{"compound": "Mg3Sc4Ru", "space_group": "P4/mmm", "method": "DFT (PBEsol)", "remark": "without LO-TO splitting", "highest zone-center phonon frequency [cm-1]": 299}
{"compound": "cyclohexasulfur (S)", "system": "at 0.5 GPa", "method": "vdW-DF3-opt1", "remark": "without LO-TO splitting", "highest zone-center phonon frequency [cm-1]": 434, "lab value": "S (R-3) at ambient pressure: highest zone-centre phonon = 471 cm⁻¹ (183 K, Raman)"}
{"compound": "CsK₂Bi", "space_group": "No. 225", "method": "DFT (PBEsol)", "remark": "without LO-TO splitting", "highest zone-center phonon frequency [cm-1]": 105}
{"compound": "MgTiCuZn", "space_group": "No. 216", "system": "+1% biaxial strain in the (110) plane", "method": "r2SCAN meta-GGA", "remark": "without LO-TO splitting", "highest zone-center phonon frequency [cm-1]": 294}
{"compound": "Fe₄Al₃", "space_group": "No. 139", "method": "PET-OMat-S (machine-learned potential)", "remark": "without LO-TO splitting", "highest zone-center phonon frequency [cm-1]": 368}
{"compound": "ScCdPd₄", "space_group": "No. 216", "method": "HSE06 hybrid DFT", "remark": "without LO-TO splitting", "highest zone-center phonon frequency [cm-1]": 314}
{"compound": "Ir5Pt3", "space_group": "P4/mmm", "system": "at 2.5 GPa", "method": "HSE06 hybrid DFT", "remark": "without LO-TO splitting", "highest zone-center phonon frequency [cm-1]": 208}
{"compound": "BaCdF4", "space_group": "Cmcm", "method": "DFT (PBEsol)", "remark": "without LO-TO splitting", "highest zone-center phonon frequency [cm-1]": 525}
{"compound": "CoNiCu₂", "space_group": "No. 119", "method": "EAM (force field)", "remark": "without LO-TO splitting", "highest zone-center phonon frequency [cm-1]": 301}
{"compound": "Ta₃Nb₃As₃Sb₂P", "space_group": "No. 5", "system": "-0.75% biaxial strain in the (001) plane", "method": "r2SCAN meta-GGA", "remark": "without LO-TO splitting", "highest zone-center phonon frequency [cm-1]": 347}
{"compound": "Sr₂SeS₂", "space_group": "No. 12", "method": "r2SCAN meta-GGA", "remark": "without LO-TO splitting", "highest zone-center phonon frequency [cm-1]": 257}
{"compound": "VNIF₃", "space_group": "No. 2", "method": "HSE06+D3(BJ)", "remark": "without LO-TO splitting", "highest zone-center phonon frequency [cm-1]": 1147}
{"compound": "SrRhF₆", "space_group": "No. 148", "method": "CHGNet 0.3.0 (machine-learned potential)", "remark": "without LO-TO splitting", "highest zone-center phonon frequency [cm-1]": 524}
{"compound": "ZnGa2Te4", "space_group": "P-42m", "method": "r2SCAN meta-GGA", "remark": "without LO-TO splitting", "highest zone-center phonon frequency [cm-1]": 228}
{"compound": "Ti₆PtIn", "space_group": "No. 200", "method": "DFT (PBEsol)", "remark": "without LO-TO splitting", "highest zone-center phonon frequency [cm-1]": 309}
{"compound": "ordered Ba₀.₇₅Ca₀.₂₅O", "space_group": "No. 65", "method": "r2SCAN meta-GGA", "remark": "without LO-TO splitting", "highest zone-center phonon frequency [cm-1]": 441}
{"compound": "Ba2CdGa2O6", "space_group": "C2/m", "method": "DFT (PBEsol)", "remark": "without LO-TO splitting", "highest zone-center phonon frequency [cm-1]": 725}
{"compound": "LaNbAl4", "space_group": "F-43m", "system": "on the lattice of ScNbAl4", "method": "HSE06 hybrid DFT", "remark": "without LO-TO splitting", "highest zone-center phonon frequency [cm-1]": 519}
{"compound": "LiTlCl₂", "space_group": "No. 63", "method": "SevenNet-l3i5 (machine-learned potential)", "remark": "without LO-TO splitting", "highest zone-center phonon frequency [cm-1]": 373}
{"compound": "Na₆H₄IBr", "space_group": "No. 12", "method": "PET-OMat-S (machine-learned potential)", "remark": "without LO-TO splitting", "highest zone-center phonon frequency [cm-1]": 742}
{"compound": "scheelite-type SrWO₄", "system": "+1.6% uniaxial strain along [110]", "method": "r2SCAN meta-GGA", "remark": "without LO-TO splitting", "highest zone-center phonon frequency [cm-1]": 931, "lab value": "unstrained SrWO4 (I41/a): highest zone-centre phonon = 921 cm⁻¹ (room-temperature Raman scattering)"}
{"compound": "AuSiAs", "space_group": "R3m", "method": "r2SCAN meta-GGA", "remark": "without LO-TO splitting", "highest zone-center phonon frequency [cm-1]": 485}
{"compound": "InAl4AsSb4", "space_group": "R3m", "system": "-0.75% uniaxial strain along [11-20]", "method": "DFT (PBEsol)", "remark": "without LO-TO splitting", "highest zone-center phonon frequency [cm-1]": 349}
{"compound": "Al₄P₂AsSb", "space_group": "No. 38", "system": "+0.75% biaxial strain in the (001) plane", "method": "r2SCAN meta-GGA", "remark": "without LO-TO splitting", "highest zone-center phonon frequency [cm-1]": 412}
{"compound": "Nb₂W₂RuC₅", "space_group": "No. 156", "method": "PET-OMat-S (machine-learned potential)", "remark": "without LO-TO splitting", "highest zone-center phonon frequency [cm-1]": 715}
{"compound": "CdSnPAs", "space_group": "R3m", "method": "MACE-MPA-0 (machine-learned potential)", "remark": "without LO-TO splitting", "highest zone-center phonon frequency [cm-1]": 307}
{"compound": "Sr₂YSbO₆", "space_group": "No. 12", "method": "MACE-MPA-0 (machine-learned potential)", "remark": "without LO-TO splitting", "highest zone-center phonon frequency [cm-1]": 714}
{"compound": "Cd2Hg2ZnS5", "space_group": "R3m", "system": "+1.5% biaxial strain in the (0001) plane", "method": "Stillinger-Weber (force field)", "remark": "without LO-TO splitting", "highest zone-center phonon frequency [cm-1]": 439}
{"compound": "NbNiCo₄", "space_group": "No. 216", "method": "MACE-MPA-0 (machine-learned potential)", "remark": "without LO-TO splitting", "highest zone-center phonon frequency [cm-1]": 346}
{"compound": "AuAsTe₄", "space_group": "No. 12", "system": "+1.5% uniaxial strain along [100]", "method": "DFT (PBEsol)", "remark": "without LO-TO splitting", "highest zone-center phonon frequency [cm-1]": 156}
{"compound": "ScIrSi₃", "space_group": "No. 107", "method": "PET-OMat-S (machine-learned potential)", "remark": "without LO-TO splitting", "highest zone-center phonon frequency [cm-1]": 448}
{"compound": "LuWF6", "space_group": "Fm-3m", "method": "SevenNet-0 (machine-learned potential)", "remark": "without LO-TO splitting", "highest zone-center phonon frequency [cm-1]": 631}